{"formula": "(33-1) Hg2MgTe3 surface", "sg": "Cc, No. 9", "xc": "r2SCAN", "surface energy γ [J/m2]": 0.22}
{"formula": "RuTmP", "sg": "P-62m, No. 189", "xc": "r2SCAN", "enthalpy of formation [eV atom⁻¹]": -1.26}
{"formula": "Bi17ScIn6O36", "sg": "P1", "case": "(2-10) surface", "xc": "r2SCAN", "surface energy γ [J/m2]": 0.37}
{"formula": "GaHf4Si", "sg": "P4/mcc, No. 124", "xc": "r2SCAN", "elastic shear modulus [GPa]": 92, "Young's modulus E [GPa]": 226}
{"formula": "Cs2CdTe2", "sg": "Ibam", "xc": "r2SCANh", "average volume per atom [Å^3/atom]": 46.2}
{"formula": "Mn2Co3Si", "sg": "P-3m1", "xc": "r2SCAN", "largest site-resolved magnetic moment [μ_B]": 3.17, "volume magnetization μ_0M [T]": 1.58, "magnitude of the spin polarization at the Fermi level [%]": 100, "E(lowest non-FM order) − E(FM) [meV per magnetic atom]": 74}
{"formula": "(0001) InBi2Te4 surface", "sg": "R-3m, No. 166", "xc": "LDA", "workfunction [eV]": 4.89}
{"formula": "Pd3Se4", "sg": "Fd-3m, No. 227", "case": "compare: mixture", "xc": "LDA", "LDA equilibrium volume [Å^3/atom]": 19.87, "energy of formation ΔE_f (DFT-LDA) [eV atom⁻¹]": -0.319}
{"formula": "CsAgHfSe3", "sg": "Cmcm", "xc": "an optimally tuned hybrid with spin-orbit coupling", "calculated band gap [eV]": 1.45}
{"formula": "Al2Cu2Se3S", "sg": "C2, No. 5", "case": "iron on the aluminum site (Fe_{Al})", "xc": "the study of a defect (r2SCAN, against HSE06's band edges)", "defect formation enthalpy at mid-gap E_F under the growth conditions most favourable to the defect [eV]": 0.26}
{"formula": "BaGa", "sg": "R-3m", "xc": "r2SCAN+rVV10", "magnetization M [μB per atom]": 0.00}
{"formula": "(10-14) LuRbSe2 surface", "sg": "R-3m, No. 166", "xc": "the study of adsorption in HSE06 (starting from r2SCAN+rVV10's structures)", "adsorption energy E_ads of H at the HSE06 level [eV]": 1.73}
{"formula": "Ag3YLa2Ca3F18", "sg": "P3, No. 143", "xc": "PBE0", "enthalpy of formation [eV atom⁻¹]": -3.54}
{"formula": "Cs24LaPr7O24", "sg": "Cm", "xc": "r2SCAN0", "remark": "4f moments left out", "magnetization M [μB per atom]": 0.00}
{"formula": "(001) VHf2Te2 surface", "sg": "I4/mmm, No. 139", "case": "slab: large", "xc": "r2SCAN", "r²SCAN adsorption energy of H [eV]": 0.46, "energy of adsorption of OOH (r²SCAN meta-GGA) [eV]": 3.981, "E_ads(H) − E_ads(OOH) (r²SCAN) [eV]": -3.52}
{"formula": "ScAsTe", "sg": "Pnma, No. 62", "xc": "G0W0 from r2SCAN", "calculated G₀W₀ quasiparticle band gap [eV]": 0.62}
{"formula": "(120) In9Ir4Nd11 surface", "sg": "Cmmm, No. 65", "xc": "r2SCAN", "workfunction [eV]": 3.10}
{"formula": "Sr3W2O9", "sg": "C2/c", "case": "interstitial Mg", "xc": "the study of a defect (r2SCAN, against HSE06's band edges, with one trapped carrier's self-interaction removed)", "defect formation enthalpy at mid-gap E_F under the growth conditions most favourable to the defect [eV]": 0.09, "interstitial formation energy at mid-gap (elemental reference) [eV]": -2.69}
{"formula": "(110) Fe12Mn17 surface", "sg": "I-43m, No. 217", "xc": "r2SCAN", "r²SCAN adsorption energy of O [eV]": -1.40, "r²SCAN adsorption energy of N [eV]": -1.24, "difference in adsorption energies (N minus O) at the r²SCAN level [eV]": 0.157}
{"formula": "ScBiO3", "sg": "R3c, No. 161", "xc": "HSE06", "average volume per atom [Å^3/atom]": 13.9, "measured": "ScBiO3 (C2): volume 13.73 Å³/atom (diffraction)"}
{"formula": "Mg3BN3", "sg": "P63/mmc", "xc": "HSE06", "calculated band gap [eV]": 2.56}
{"formula": "(110) SnTiNi2 surface", "sg": "Fm-3m, No. 225", "case": "no spin", "xc": "r2SCAN", "surface energy γ [J/m2]": 1.59}
{"formula": "Cu2SrGeSe4", "sg": "P3121, No. 152", "xc": "r2SCAN", "magnetization M [μB per atom]": 0.00}
{"formula": "Zr2Zn2In", "sg": "Cmmm", "xc": "phonons alone in r2SCAN, at 300 K", "electron MFP at 300 K from r²SCAN [nm]": 5.9}
{"formula": "(311) Cr2W surface", "sg": "Fd-3m, No. 227", "case": "no spin", "xc": "r2SCAN", "surface energy γ [J/m2]": 3.47}
{"formula": "Pt2Al3", "sg": "P-3m1", "xc": "r2SCAN", "ρ_calc [g cm⁻³]": 9.82, "energy relative to the most stable decomposition products [meV per atom]": -59, "atomization energy per atom [eV atom⁻¹]": 5.51, "density of states at the Fermi level [per eV per atom]": 0.17, "measured": "Pt2Al3 (phase not stated): density 9.862 g/cm³ (phase stable below 1794 K, X-ray)"}
{"formula": "(112) Co2Fe8Si surface", "sg": "C2/m, No. 12", "xc": "r2SCAN", "surface energy γ [J/m2]": 2.40}
{"formula": "AuBe", "sg": "P213", "case": "(201) surface", "xc": "r2SCAN", "workfunction [eV]": 5.05}
{"formula": "InYBa2Te5", "sg": "Cmc21, No. 36", "xc": "r2SCAN", "remark": "no self-trapped carrier was found", "energy gain upon hole self-trapping [eV]": 0.00}
{"formula": "(11-20) HfZnN2 surface", "sg": "P3m1, No. 156", "xc": "r2SCAN+rVV10", "remark": "a learned potential puts a cut that couldn't be used 0.16 J/m² lower", "semilocal electron affinity χ = E_vac − E_C [eV]": 1.75, "ionisation potential from a semi-local functional [eV]": 4.38}
{"formula": "In2CuSe3I", "sg": "Cm, No. 8", "xc": "r2SCAN", "magnetization M [μB per atom]": 0.00}
{"formula": "BeHg4Se5", "sg": "I-4, No. 82", "case": "boron at an interstitial site (B_{i})", "xc": "r2SCAN+rVV10", "remark": "may include the filling of a band", "binding energy of a single interstitial B atom [eV]": -2.27}